{"compound": "barium strontium iron selenide Ba2SrFeSe6", "space_group": "I4/m", "method": "PBEsol", "V/N [Å3/atom]": 28.0}
{"compound": "HfSe3 (hafnium triselenide)", "space_group": "P2_1/m", "method": "rev-vdW-DF2", "V/N [Å3/atom]": 23.4}
{"compound": "Zr3VSb2As2", "space_group": "P-6m2", "method": "r2SCAN", "V/N [Å3/atom]": 21.5}
{"compound": "Nb2ZrSeTe5", "space_group": "P3m1", "system": "+2.4% biaxial strain in the (0001) plane", "method": "rev-vdW-DF2", "V/N [Å3/atom]": 27.5}
{"compound": "Ga2InP2As", "space_group": "Pmm2", "method": "PBEsol", "V/N [Å3/atom]": 22.6}
{"compound": "intermetallic ZrTlAl2", "space_group": "P4/mmm", "method": "r2SCAN", "V/N [Å3/atom]": 19.3}
{"compound": "intermetallic Nb2MoIr", "space_group": "P4/mmm", "method": "LDA", "V/N [Å3/atom]": 15.9}
{"compound": "Np (neptunium)", "space_group": "P4/nmm", "method": "CHGNet 0.3.0 (machine-learned potential)", "remark": "doubtful: it relaxed to a cell whose proportions differ from the given one's by over 8%", "V/N [Å3/atom]": 18.5, "lab value": "Np (Pnma): volume = 19.22 Å³/atom (diffraction)"}
{"compound": "intermetallic Pt2AuAl", "space_group": "P4/mmm", "method": "MACE-MPA-0 (machine-learned potential)", "V/N [Å3/atom]": 15.6}
{"compound": "Mn3NiAl4", "space_group": "Fmmm", "method": "r2SCAN", "V/N [Å3/atom]": 13.3}
{"compound": "gold germanide AuGe4", "space_group": "Ccce", "system": "+1.2% biaxial strain in the (010) plane", "method": "PBEsol", "V/N [Å3/atom]": 18.8}
{"compound": "double perovskite strontium iron niobate", "space_group": "I4/m", "method": "optPBE-vdW", "remark": "not the ground state; doubtful", "V/N [Å3/atom]": 12.4}
{"compound": "HfPtSSe3", "space_group": "Pm", "method": "HSE06+D3", "V/N [Å3/atom]": 22.5}
{"compound": "intermetallic Ni12Ag3Sn", "space_group": "P4/mmm", "method": "r2SCAN", "remark": "doubtful", "V/N [Å3/atom]": 12.3}
{"compound": "vanadium titanium zirconium nitride V2TiZr2N5", "space_group": "R3m", "system": "-0.75% uniaxial strain along [0001]", "method": "PET-OMat-S (machine-learned potential)", "V/N [Å3/atom]": 10.3}
{"compound": "Cu2ZnSiSe4", "space_group": "Pmn21", "system": "at 1 GPa", "method": "MACE-MPA-0 (machine-learned potential)", "V/N [Å3/atom]": 21.6}
{"compound": "intermetallic VGa12", "space_group": "Im-3", "method": "PBEsol", "V/N [Å3/atom]": 16.5}
{"compound": "Fe2Co9Cu", "space_group": "P4/mmm", "method": "PET-OMat-S (machine-learned potential)", "V/N [Å3/atom]": 11.1}
{"compound": "Pb3CdTe4", "space_group": "R-3m", "method": "GFN1-xTB (tight binding)", "V/N [Å3/atom]": 29.8}
{"compound": "intermetallic Hf2CrPt", "space_group": "P4/mmm", "method": "HSE06", "V/N [Å3/atom]": 17.7}
{"compound": "tantalum tin sulfide TaSn2S6", "space_group": "R-3", "method": "rVV10", "V/N [Å3/atom]": 23.3}
{"compound": "C9Fe3O9Te2", "space_group": "P-1", "system": "at 0.5 GPa", "method": "r2SCAN+rVV10+SOC", "V/N [Å3/atom]": 15.7, "lab value": "C9Fe3O9Te2 (P-1) at ambient pressure: volume = 17.23 Å³/atom (diffraction)"}
{"compound": "intermetallic Ca8Pd6CuAg", "space_group": "Fmm2", "system": "-3% biaxial strain in the (100) plane", "method": "PBEsol", "V/N [Å3/atom]": 22.5}
{"compound": "RbKSrCr2O8", "space_group": "R3m", "system": "+4.5% biaxial strain in the (0001) plane", "method": "SevenNet-0 (machine-learned potential)", "V/N [Å3/atom]": 17.5}
{"compound": "PtAg", "space_group": "Fd-3m", "method": "HSE06", "V/N [Å3/atom]": 16.0}
{"compound": "Hf2Se (dihafnium selenide)", "space_group": "P6_3/mmc", "method": "optB88-vdW", "V/N [Å3/atom]": 21.2}
{"compound": "intermetallic TiNi4Pt5", "space_group": "P4/mmm", "method": "EAM (force field)", "V/N [Å3/atom]": 13.3}
{"compound": "Na2Li2TiS2O2", "space_group": "C2/m", "method": "HSE06", "V/N [Å3/atom]": 13.8}
{"compound": "cobalt copper oxide Co3CuO", "space_group": "Pm-3m", "method": "PET-OMat-S (machine-learned potential)", "V/N [Å3/atom]": 12.2}
{"compound": "MgCdSnPbS4", "space_group": "I-4", "method": "r2SCAN", "V/N [Å3/atom]": 29.0}
{"compound": "intermetallic ScV2Ga4", "space_group": "I4/mmm", "system": "at 8 GPa", "method": "TM", "V/N [Å3/atom]": 14.4}
{"compound": "SbNO2F6", "space_group": "Cmmm", "method": "rev-vdW-DF2", "V/N [Å3/atom]": 13.5}